First-principles data

formula; space group; case; theory; remark; average volume per atom [Å3/atom]; expt.
anatase O2Ti; I4_1/amd, no. 141; -; vdW-DF-cx; -; 11.4; volume = 11.36 Å³/atom (diffraction)
tetragonal BCaKN2; I-4m2, no. 119; -; HSE06; -; 20.7; -
orthorhombic GeLi2Se3; Imm2, no. 44; -; r2SCAN; -; 23.6; -
Zr3Sb2; R-3m; -; HSE06; -; 24.9; -
h-PRuZr; P-62m, no. 189; -; AM05; -; 14.8; -
Pb2SnSSe2; Fmm2; -; SevenNet-0 (machine-learned potential); -; 28.4; -
tetragonal KNaRb2Se2; P4mm, no. 99; -; PBEsol; -; 35.2; -
orthorhombic MgS2SeZn2; Imm2, no. 44; -; r2SCAN; -; 21.6; -
In5Al2P4As3; R3m; +0.8% biaxial strain in the (0001) plane; GFN1-xTB (tight binding); -; 25.3; -
hexagonal AgCuFe2O4; P-6m2, no. 187; -; HSE06; doubtful: the run may have ended in a false, metastable or unconverged electronic or spin state; 10.7; -
cubic Se3W; Im-3, no. 204; -3% (001) biaxial strain; GAM; -; 22.6; -
rhombohedral PtS6SnTi; R3, no. 146; +2.4% (0001) biaxial strain; HSE06+D3(BJ); -; 20.0; -